Simulation summary

Q: What does HSE give for strontium trisulfide [No. 41] (-2.4% biaxial strain parallel to (001))?
A: The length of lattice vector a is 6.818 Å, the b lattice parameter is 7.884 Å, the lattice parameter c is 7.452 Å, the theoretical density is 3.048 g/cm^3, the mean nearest-neighbour (NN) spacing is 2.288 Å and the minimum first-shell distance around Sr is 2.977 Å.

Q: What does GGA-PBEsol give for FeIr2 [No. 164] (parallel magnetic moments)?
A: The length of lattice vector a is 2.675 Å, the lattice parameter c is 6.398 Å, the theoretical density is 18.45 g/cm^3 and the mean nearest-neighbour (NN) spacing is 2.570 Å.

Q: What does r²SCAN give for Hf4InGa [No. 65] (under uniaxial strain of +2.4% in the [010] direction)?
A: The length of lattice vector a is 4.769 Å, the b lattice parameter is 10.97 Å, the lattice parameter c is 4.779 Å, the theoretical density is 11.93 g/cm^3, the mean nearest-neighbour (NN) spacing is 2.979 Å and the minimum first-shell distance around In is 2.980 Å.

Task: estimate the GGA-PBEsol result for MoPd2Ag [P4/mmm] (at 16 GPa).
Answer: length of lattice vector a 3.939 Å, lattice parameter c 3.702 Å, theoretical density 12.04 g/cm^3, mean nearest-neighbour (NN) spacing 2.703 Å and mean distance d_avg of the 12 nearest atoms from the Mo site 2.730 Å

Task: estimate the GGA-PBEsol result for Ti2Co4CuRh [No. 123].
Answer: length of lattice vector a 3.640 Å, lattice parameter c 14.08 Å, theoretical density 8.866 g/cm^3, mean nearest-neighbour (NN) spacing 2.511 Å, minimum first-shell distance around Cu 2.487 Å and longest Cu–X distance (X = first-shell neighbor) 2.574 Å

Measurements on unstrained Ti3Cu4 (tetragonal, I4/mmm) find a = 3.13, c = 19.94 Å.
Task: estimate the GGA-PBEsol result for Ti3Cu4 [No. 139] (under uniaxial strain of -1.5% in the [110] direction).
Answer: length of lattice vector a 3.073 Å, lattice parameter c 19.75 Å, theoretical density 7.086 g/cm^3, mean nearest-neighbour (NN) spacing 2.536 Å, minimum first-shell distance around Ti 2.566 Å and longest Ti–X distance (X = first-shell neighbor) 3.128 Å

Q: What does r²SCAN give for Ru5Rh [No. 12] (+2.4% biaxial strain parallel to (001))?
A: The length of lattice vector a is 9.975 Å, the b lattice parameter is 2.766 Å, the lattice parameter c is 12.48 Å, the theoretical density is 12.09 g/cm^3, the mean nearest-neighbour (NN) spacing is 2.625 Å and the minimum first-shell distance around Rh is 2.648 Å.

Experiment gives TaTe2 (C2/m) a = 14.76, b = 3.63, c = 9.32 Å (X-ray diffraction at room temperature, on the paper's own axes). Experiment gives unstrained TaTe2 (C2/m) a density of 9.4 g/cm³.
Q: What does r2SCAN+D3(BJ) give for monoclinic tantalum ditelluride [No. 12] (-3% biaxial strain parallel to (100))?
A: The length of lattice vector a is 15.10 Å, the b lattice parameter is 3.552 Å, the lattice parameter c is 9.159 Å, the theoretical density is 9.397 g/cm^3, the mean nearest-neighbour (NN) spacing is 2.729 Å and the minimum first-shell distance around Ta is 2.659 Å.

When unstrained Ca2Cu6P5 (I4/mmm) is measured, a = 4.015, c = 24.657 Å.
Task: estimate the r²SCAN result for Ca2Cu6P5 [No. 139] (-0.8% biaxial strain parallel to (001)).
Answer: length of lattice vector a 3.959 Å, lattice parameter c 24.62 Å, theoretical density 5.303 g/cm^3, mean nearest-neighbour (NN) spacing 2.427 Å, minimum first-shell distance around P 2.248 Å and longest P–X distance (X = first-shell neighbor) 2.379 Å

Q: What does r²SCAN give for Ti3SiC [No. 63]?
A: The length of lattice vector a is 3.150 Å, the b lattice parameter is 10.43 Å, the lattice parameter c is 8.227 Å, the theoretical density is 4.514 g/cm^3 and the mean nearest-neighbour (NN) spacing is 2.217 Å.

Task: estimate the r²SCAN result for TiTaRe3 [Fmm2].
Answer: length of lattice vector a 3.125 Å, b lattice parameter 4.520 Å, lattice parameter c 21.89 Å, theoretical density 16.92 g/cm^3, mean nearest-neighbour (NN) spacing 2.672 Å and minimum first-shell distance around Ta 2.726 Å

Measurements on unstrained MgGeO3 (R-3) find a = 4.937, c = 13.741 Å (298 K, X-ray powder diffraction). Measurements on unstrained MgGeO3 (ilmenite, R-3) find a density of 4.97 g/cm³.
Q: What does HSE give for ilmenite-type magnesium metagermanate [No. 148] (under uniaxial strain of -1.5% in the [1-100] direction)?
A: The length of lattice vector a is 4.887 Å, the lattice parameter c is 13.78 Å, the theoretical density is 5.015 g/cm^3, the mean nearest-neighbour (NN) spacing is 1.884 Å, the minimum first-shell distance around O is 1.848 Å and the longest O–X distance (X = first-shell neighbor) is 2.184 Å.

Task: estimate the r²SCAN result for La4Cu4O4SSe3 [No. 99] (under uniaxial strain of -0.8% in the [110] direction).
Answer: length of lattice vector a 5.694 Å, lattice parameter c 8.767 Å, theoretical density 6.677 g/cm^3, mean nearest-neighbour (NN) spacing 2.391 Å, minimum first-shell distance around La 2.359 Å and longest La–X distance (X = first-shell neighbor) 2.378 Å

Task: estimate the r²SCAN result for Sc2In3Ga2N7 [No. 107] (pressure: 6 GPa).
Answer: length of lattice vector a 3.171 Å, lattice parameter c 31.20 Å, theoretical density 7.112 g/cm^3, mean nearest-neighbour (NN) spacing 2.172 Å, minimum first-shell distance around Sc 2.104 Å and longest Sc–X distance (X = first-shell neighbor) 2.314 Å

Task: estimate the HSE result for Li2BeSnSe4 [No. 82] (pressure: 1.5 GPa).
Answer: length of lattice vector a 5.765 Å, lattice parameter c 10.65 Å, theoretical density 4.293 g/cm^3, mean nearest-neighbour (NN) spacing 2.332 Å, minimum first-shell distance around Sn 2.527 Å and longest Sn–X distance (X = first-shell neighbor) 2.527 Å

Q: What does r²SCAN give for OsBi6O12 [R-3] (at 8 GPa)?
A: The length of lattice vector a is 10.08 Å, the lattice parameter c is 9.154 Å, the theoretical density is 10.13 g/cm^3, the mean nearest-neighbour (NN) spacing is 2.089 Å, the minimum first-shell distance around Os is 1.933 Å and the longest Os–X distance (X = first-shell neighbor) is 1.933 Å.

Task: estimate the r²SCAN result for Ba2AgAuIn [Imm2] (+1.2% uniaxial strain along [010]).
Answer: length of lattice vector a 4.817 Å, b lattice parameter 10.04 Å, lattice parameter c 6.458 Å, theoretical density 7.380 g/cm^3, mean nearest-neighbour (NN) spacing 3.153 Å and minimum first-shell distance around Ag 2.940 Å

Task: estimate the r²SCAN result for TaW7 [No. 12].
Answer: length of lattice vector a 5.511 Å, b lattice parameter 9.003 Å, lattice parameter c 5.277 Å, theoretical density 18.91 g/cm^3, mean nearest-neighbour (NN) spacing 2.747 Å and β angle of the conventional unit cell 99.97 degrees

Q: What does rVV10 give for C8H8N2Se2 [No. 15] (pressure: 3 GPa)?
A: The length of lattice vector a is 9.250 Å, the b lattice parameter is 12.48 Å, the lattice parameter c is 7.835 Å, the theoretical density is 2.433 g/cm^3 and the mean nearest-neighbour (NN) spacing is 1.192 Å.

Task: estimate the r²SCAN result for In3GaS4Te2 [No. 8] (pressure: 1.5 GPa).
Answer: length of lattice vector a 13.36 Å, b lattice parameter 3.974 Å, lattice parameter c 11.56 Å, theoretical density 4.740 g/cm^3, mean nearest-neighbour (NN) spacing 2.457 Å and minimum first-shell distance around Te 2.620 Å

In experiments on unstrained Cu2Te (hexagonal, P6/mmm), the density is 7.27 g/cm³.
Task: estimate the r2SCAN+D3(BJ) result for cuprous telluride [No. 63] (+1% biaxial strain parallel to (010)).
Answer: length of lattice vector a 4.113 Å, b lattice parameter 14.04 Å, lattice parameter c 4.001 Å, theoretical density 7.324 g/cm^3, mean nearest-neighbour (NN) spacing 2.503 Å and minimum first-shell distance around Te 2.543 Å

Experimentally, unstrained CS2 (phase not stated) has a density of 1.5539 g/cm³ (157.5 K).
Q: What does HSE06+D3 give for carbon disulphide [No. 136] (+1.5% biaxial strain parallel to (001))?
A: The length of lattice vector a is 5.522 Å, the lattice parameter c is 6.200 Å, the theoretical density is 1.338 g/cm^3, the mean nearest-neighbour (NN) spacing is 1.542 Å, the minimum first-shell distance around C is 1.542 Å and the longest C–X distance (X = first-shell neighbor) is 1.542 Å.

Q: What does r²SCAN give for Ge2SnC2 [C2/m]?
A: The length of lattice vector a is 13.77 Å, the b lattice parameter is 3.029 Å, the lattice parameter c is 7.818 Å, the theoretical density is 6.436 g/cm^3, the mean nearest-neighbour (NN) spacing is 1.883 Å and the β angle of the conventional unit cell is 114.3 degrees.

Task: estimate the GGA-PBEsol result for Sn3CoNi12 [No. 123].
Answer: length of lattice vector a 3.642 Å, lattice parameter c 14.41 Å, theoretical density 9.728 g/cm^3 and mean nearest-neighbour (NN) spacing 2.520 Å